With HSE06@PBE, we obtain for the neutral oxygen self-interstitial (Oᵢ) in low cristobalite (silicon dioxide) (24-atom cell) a calculated widest gap near the Fermi level of 6.868 eV and a calculated gap between filled and empty levels of 6.868 eV. In experiments on undoped SiO2 (hexagonal, P3121), the band gap is 8.9 eV (direct).

Calculations on a neutral F interstitial in HgTe (P3221) (under +2.25% of biaxial strain in the (0001) plane, 24-atom cell) with DFT (PBEsol) yield a calculated widest gap near the Fermi level of 0.353 eV and a calculated gap between filled and empty levels of 0.000 eV. Experiment gives undoped HgTe (F-43m) a band gap of 0 eV (a semimetal, at an unstated temperature).

With GFN1-xTB (tight binding), we obtain for antimony at the silicon position (SbSi) (next to 3 Ge and 1 Si) in Ge₂Si₃ (No. 2) (1 in 18) a calculated widest gap near the Fermi level of 0.349 eV and a calculated gap between filled and empty levels of 0.000 eV.

With LAK, we obtain for the neutral silicon vacancy (VSi) (site 2 of 2) in AlSi₂TaO₈ (No. 119) (24-atom cell) a calculated widest gap near the Fermi level of 2.986 eV and a calculated gap between filled and empty levels of 1.111 eV.

Calculations on MgHgSe₂ (No. 156) with PBE0 yield a calculated widest gap near the Fermi level of 1.823 eV and a calculated gap between filled and empty levels of 1.823 eV.

With PBEsol0, we obtain for Ga₆P₂As₃Sb (No. 156) (remark: doubtful) a calculated widest gap near the Fermi level of 0.710 eV and a calculated gap between filled and empty levels of 0.710 eV.

Calculations on the neutral oxygen self-interstitial (Oᵢ) in Sr₂HfZrO₆ (No. 12) (30-atom cell) with DFT (PBEsol) yield a calculated widest gap near the Fermi level of 3.777 eV and a calculated gap between filled and empty levels of 3.777 eV.

Calculations on copper at the zinc position (CuZn) (site 2 of 2) in Zn₂InAl₃O₈ (No. 8) (1 in 4) with HSE06 hybrid DFT (remark: doubtful) yield a calculated widest gap near the Fermi level of 2.567 eV.

Calculations on nitrogen at the oxygen position (NO) (site 2 of 4) in SrPbTi₂O₆ (No. 25) (16.7% N) with r2SCAN meta-GGA yield a calculated widest gap near the Fermi level of 1.248 eV and a calculated gap between filled and empty levels of 0.000 eV. Experimentally, Pb0.5Sr0.5TiO3 (alloy) has an optical gap of 3.55 eV (film).

With HSE06 hybrid DFT, we obtain for indium at the thallium position (InTl) in Sr₂TlAsI₂ (No. 187) (under +0.75% of biaxial strain in the (0001) plane (on the ordered crystal's own axes), 1 in 4) a calculated widest gap near the Fermi level of 0.739 eV and a calculated gap between filled and empty levels of 0.739 eV.

Calculations on alpha-GeTe (R3m) with PBE+rVV10L yield a calculated widest gap near the Fermi level of 0.402 eV and a calculated gap between filled and empty levels of 0.402 eV. Experimentally, it has an optical gap of 0.8 eV (crystalline, approximate absorption edge, probably Burstein-shifted above the true gap).

With PBE+D3(BJ), we obtain for the neutral sulfur vacancy (VS) in β-sodium disulfide (32-atom cell) a calculated widest gap near the Fermi level of 1.468 eV and a calculated gap between filled and empty levels of 1.468 eV.

Calculations on the neutral oxygen vacancy (VO) (site 2 of 3) in tantalum(V) oxide (No. 65) (28-atom cell) with DFT (PBEsol) (remark: doubtful: the moment doesn't fit the electron count, so bands are partly filled on this k-mesh) yield a calculated widest gap near the Fermi level of 2.235 eV and a calculated gap between filled and empty levels of 0.000 eV. Experiment gives undoped Ta2O5 (phase not stated) a band gap of 4.2 eV (300 K).

Calculations on the neutral fluorine vacancy (VF) in cubic calcium fluoride (24-atom cell) with PBE+D2 yield a calculated widest gap near the Fermi level of 5.331 eV and a calculated gap between filled and empty levels of 0.606 eV. Measurements on undoped CaF2 (fluorite, Fm-3m) find a band gap of 12.0 eV.

Calculations on beta-YDS with HSE06+D3(BJ)-ATM yield a calculated widest gap near the Fermi level of 6.523 eV and a calculated gap between filled and empty levels of 6.523 eV.

With r²SCAN+D3(BJ)-ATM, we obtain for Mg₃Zn₅O₈ (No. 8) a calculated widest gap near the Fermi level of 2.087 eV and a calculated gap between filled and empty levels of 2.087 eV.

With PW91, we obtain for CuZn2InSe4 (I-42m) a calculated widest gap near the Fermi level of 0.365 eV and a calculated gap between filled and empty levels of 0.365 eV.

With DFT (PBEsol), we obtain for phosphorus at the oxygen position (PO) (next to 6 Mg) in Mg₆CdZnO₈ (No. 123) (1 in 16) a calculated widest gap near the Fermi level of 1.080 eV and a calculated gap between filled and empty levels of 0.000 eV.

With PBE+D3(BJ), we obtain for WMoSe3Te (P3m1) a calculated widest gap near the Fermi level of 0.638 eV and a calculated gap between filled and empty levels of 0.638 eV.

With HSEsol, we obtain for Ti₂SiGeO₈ (No. 71) a calculated widest gap near the Fermi level of 2.723 eV and a calculated gap between filled and empty levels of 2.723 eV.

Calculations on antimony at the sulfur position (SbS) (next to 1 Mo and 2 W) in WMoS₂Se₂ (No. 8) (1 in 12) with GFN1-xTB (tight binding) yield a calculated widest gap near the Fermi level of 1.533 eV and a calculated gap between filled and empty levels of 0.000 eV. Experiment gives WMoS2Se2 (alloy, P63/mmc) an optical gap of 1.74 eV (nanostructure, UV-Vis absorbance).

Calculations on platinum at the lithium position (PtLi) in RbLiSe (No. 129) (1 in 8) with HSE06 hybrid DFT (remark: doubtful) yield a calculated widest gap near the Fermi level of 1.162 eV.

Calculations on a neutral Zn vacancy (site 1 of 2) in MgZn2O3 (P63mc) (48-atom cell) with B3LYP yield a calculated widest gap near the Fermi level of 2.199 eV, a calculated gap between filled and empty levels of 0.820 eV, a net spin moment of the cell of 2 μB and a largest spin moment on one atom of 0.486 μB. As measured, MgZn2O3 (alloy, P63mc) has a band gap of 3.99 eV (film, optical transmission).

With HSE06@PBE, we obtain for antimony at the arsenic position (SbAs) (next to 1 Al and 3 In) in In₃Al₄P₅As₂ (No. 1) (1 in 4) a calculated widest gap near the Fermi level of 1.483 eV and a calculated gap between filled and empty levels of 1.483 eV.

With DFT (PBEsol), we obtain for a neutral sulfur-on-selenium antisite defect (SSe) (site 1 of 2) in Zn₂SeS (No. 156) (32-atom cell) a calculated widest gap near the Fermi level of 1.468 eV and a calculated gap between filled and empty levels of 1.468 eV.

Calculations on a neutral Ge vacancy (site 2 of 5) in SiGe5N8 (Pm) (28-atom cell) with HSE03 yield a calculated widest gap near the Fermi level of 1.510 eV, a calculated gap between filled and empty levels of 0.000 eV, a net spin moment of the cell of 3.999 μB and a largest spin moment on one atom of 0.792 μB.

Calculations on HfZr₂TiO₈ (No. 42) with DFT (PBEsol) (remark: doubtful: it relaxed to a cell whose proportions differ from the given one's by over 8%) yield a calculated widest gap near the Fermi level of 3.401 eV and a calculated gap between filled and empty levels of 3.401 eV.

With PBE+D3(BJ), we obtain for arsenic at the sulfur position (AsS) (site 5 of 6) in Sb₄S₃Se₃ (No. 6) (1 in 12) a calculated widest gap near the Fermi level of 0.695 eV and a calculated gap between filled and empty levels of 0.000 eV. In experiments on Sb4S3Se3 (alloy, Pnma), the band gap is 1.33 eV (nanostructure, optical absorption).

Calculations on antifluorite sodium telluride with HSE06@PBE yield a calculated widest gap near the Fermi level of 2.741 eV and a calculated gap between filled and empty levels of 2.741 eV.

With r²SCAN+D3(BJ), we obtain for a neutral selenium-on-sulfur antisite defect (SeS) in W₂SSe₃ (No. 187) (36-atom cell) a calculated widest gap near the Fermi level of 0.762 eV and a calculated gap between filled and empty levels of 0.762 eV.

With HSE06@PBE, we obtain for Hf2Si3C5 (P3m1) a calculated widest gap near the Fermi level of 2.042 eV and a calculated gap between filled and empty levels of 2.042 eV.

With PBE+D3(BJ), we obtain for lead at the gallium position (PbGa) (site 3 of 4) in Ga₄Al₃As₇ (No. 8) (1 in 12) a calculated widest gap near the Fermi level of 0.430 eV and a calculated gap between filled and empty levels of 0.000 eV.